{"compound": "rhombohedral silver bismuth sulphide", "space_group": "R-3m", "system": "+3.6% strain along the [11-20] axis, no transverse cell relaxation", "method": "CHGNet 0.3.0+D3(BJ) (machine-learned potential)", "softest optical mode frequency at q = 0 (negative if unstable) [cm^-1]": -84.77}
{"compound": "monoclinic Sc3In2N5", "space_group": "C2/m", "method": "DFT-LDA", "atomic volume [A^3/atom]": 11.5}
{"compound": "α-manganese monoarsenide", "method": "GGA-PBEsol", "density of states within about 0.2 eV of the Fermi energy [states/eV per atom]": 0.676, "mean carrier speed at the Fermi energy [10⁵ m/s]": 3.490, "spin polarization P close to the Fermi level [%]": -18.60, "highest spin moment of any atom [μ_B]": 2.909, "experiment": "ordered moment = 2.7 μB (powder, for Mn, 293 K, form factor extrapolated to H = 0, neutron diffraction)"}
{"compound": "trigonal Al8P2Bi3Sb3", "space_group": "P3m1", "method": "MACE-MPA-0 (machine-learned potential)", "modulus of rigidity (Hill average) [GPa]": 20.54, "E_VRH [GPa]": 54.88, "elastic stiffness c11 [GPa]": 79.76, "elastic stiffness c12 [GPa]": 42.59, "elastic stiffness c13 [GPa]": 40.56, "elastic stiffness c33 [GPa]": 95.45}
{"compound": "orthorhombic silver gallium ditelluride", "space_group": "Pmn2_1", "method": "PBE+D3(BJ)", "density of states within about 0.4 eV of the Fermi energy [states/eV per atom]": 0.132, "ΔE relative to the I-42d configuration [meV atom⁻¹]": 58.87}
{"compound": "tetragonal Na3SeS2", "space_group": "P4/mmm", "method": "MACE-MPA-0 (machine-learned potential)", "ΔHf [eV/atom]": -0.61}
{"compound": "trigonal TiCr3Al2C2", "space_group": "P3m1", "method": "DFT-LDA", "density of states within about 0.2 eV of the Fermi energy [states/eV per atom]": 0.604}
{"compound": "hexagonal AlB5N6", "space_group": "P-6m2", "method": "SevenNet-l3i5+D3(BJ) (machine-learned potential)", "ΔHf [eV/atom]": -0.76}
{"compound": "NiOCl", "system": "sheet", "method": "GGA-PBEsol", "density of states within about 0.2 eV of the Fermi energy [states/eV per atom]": 0.740}
{"compound": "monoclinic SnGe2O6", "space_group": "C2", "system": "biaxial ε∥ = +2%, (010) plane", "method": "GW (G0W0@PBE)", "calculated minimum direct band gap [eV]": 4.805}
{"compound": "monoclinic Hf2TiMoSi4", "space_group": "Pm", "system": "biaxial ε∥ = +1%, (001) plane", "method": "GGA-PBE", "calculated energy gap [eV]": 0.00}
{"compound": "monoclinic TiO", "space_group": "C2/m", "method": "GGA-PBE", "lattice parameter along the a axis [Å]": 9.335, "unit-cell edge length b [Å]": 4.169, "unit-cell parameter c [Å]": 5.849, "theoretical density [g/cc]": 4.881, "avg. NN distance rNN [Å]": 2.046, "lattice angle β of the conventional cell [°]": 107.3, "experiment": "a = 9.34 Å (diffraction, on the paper's own axes), density = 4.93 g/cm³ (α, monoclinic, theoretical density)"}
{"compound": "orthorhombic Hf3ZrO8", "space_group": "C222", "method": "GGA-PBEsol", "me* [m₀]": 0.61}
{"compound": "cubic Na6CdBr8", "space_group": "Fm-3m", "system": "cell parameters taken from Na6CdCl8", "method": "revPBE", "calculated energy gap [eV]": 3.51}
{"compound": "anatase TiO2", "space_group": "I41/amd", "system": "+2% uniaxial strain along [110]", "method": "GGA-PBEsol", "lattice parameter along the a axis [Å]": 3.788, "unit-cell parameter c [Å]": 9.466, "theoretical density [g/cc]": 3.907, "avg. NN distance rNN [Å]": 1.934, "smallest first-neighbour distance of oxygen [Å]": 1.934, "maximum first-shell bond length around oxygen [Å]": 1.974, "experiment": "unstrained TiO2 (anatase, I41/amd): a = 3.793, c = 9.512 Å, density = 3.8 g/cm³ (powder, 298 K)"}
{"compound": "tetragonal SrNbO3", "method": "SevenNet-l3i5 (machine-learned potential)", "atomic volume [A^3/atom]": 13.6, "experiment": "SrNbO3 (Pnma): volume = 13.07 Å³/atom (diffraction)"}
{"compound": "InGaSe2", "system": "sheet, +0.75% biaxial strain in its plane", "method": "GGA-PBE", "remark": "doubtful", "CBM depth below vacuum [eV]": 4.64}
{"compound": "m-zirconium(IV) oxide", "system": "biaxial ε∥ = -1.5%, (001) plane", "method": "GGA-PBE", "calculated minimum direct band gap [eV]": 3.799, "experiment": "unstrained ZrO2 (monoclinic, P21/c): smallest direct gap = 5.3 eV (electron energy loss spectroscopy)"}
{"compound": "trigonal PbSb4Te7", "space_group": "P-3m1", "method": "HSE03", "remark": "doubtful: the step to a band edge, which was taken from another method's bands, may not hold here", "calculated energy gap [eV]": 0.20}
{"compound": "high quartz (silicon(IV) oxide)", "method": "r²SCAN", "ΔHf [eV/atom]": -3.05, "experiment": "SiO2 (crII): formation enthalpy = -910.7 kJ/mol (298.15 K, crystalline, low-temperature phase)"}
{"compound": "hexagonal ScMg2Se3F", "space_group": "P-6m2", "system": "biaxial ε∥ = +1.5%, (0001) plane", "method": "GGA-PBE", "calculated energy gap [eV]": 1.58}
{"compound": "rhombohedral Sc4SeTe5", "space_group": "R-3m", "method": "rev-vdW-DF2", "ΔHf [eV/atom]": -1.28}
{"compound": "monoclinic Au7Cu3", "space_group": "C2", "system": "+3% equibiaxial strain in (100), other strain components zero", "method": "GGA-PBE", "mean in-plane stress (negative in compression) [GPa]": 6.960}
{"compound": "trigonal Al3P2As", "space_group": "P3m1", "method": "GGA-PBEsol", "bulk modulus [GPa]": 82}
{"compound": "tetragonal NiAg3", "space_group": "P4/mmm", "system": "uniaxial strain ∥ [110]: -0.5%", "method": "MACE-MPA-0 (machine-learned potential)", "softest optical mode frequency at q = 0 (negative if unstable) [cm^-1]": 77.61}
{"compound": "rhombohedral Al5PAs2Sb2", "space_group": "R3m", "method": "GGA-PBE", "me* [m₀]": 0.12}
{"compound": "hexagonal MoReTe4", "space_group": "P-6m2", "method": "DFT-LDA", "density of states within about 0.2 eV of the Fermi energy [states/eV per atom]": 0.678, "highest spin moment of any atom [μ_B]": 0.027}
{"compound": "zinc-blende boron nitride", "system": "uniaxial strain ∥ [110]: +1.2%", "method": "non-SCC DFTB (tight binding)", "softest optical mode frequency at q = 0 (negative if unstable) [cm^-1]": 820.4}
{"compound": "orthorhombic WReO6", "space_group": "Pmma", "method": "MACE-MPA-0 (machine-learned potential)", "bulk modulus [GPa]": 211}
{"compound": "Ga5AlP6", "space_group": "P3m1", "system": "+1% uniaxial strain along [1-100]", "method": "MACE-MPA-0 (machine-learned potential)", "atomic volume [A^3/atom]": 21.1}
{"compound": "monoclinic TiSnP2I2", "space_group": "Pm", "system": "cell parameters taken from HfSnP2I2", "method": "PBE+D3(BJ)", "avg. NN distance rNN [Å]": 2.630, "Ti-site bond length averaged over the 8 nearest neighbours [Å]": 2.822}
{"compound": "orthorhombic Mg2CdZn2Te5", "space_group": "Imm2", "system": "biaxial ε∥ = +0.75%, (010) plane", "method": "r²SCAN", "maximum first-shell bond length around tellurium [Å]": 2.832, "lattice strain Δd/d0 of the (010) planes [%]": -0.589}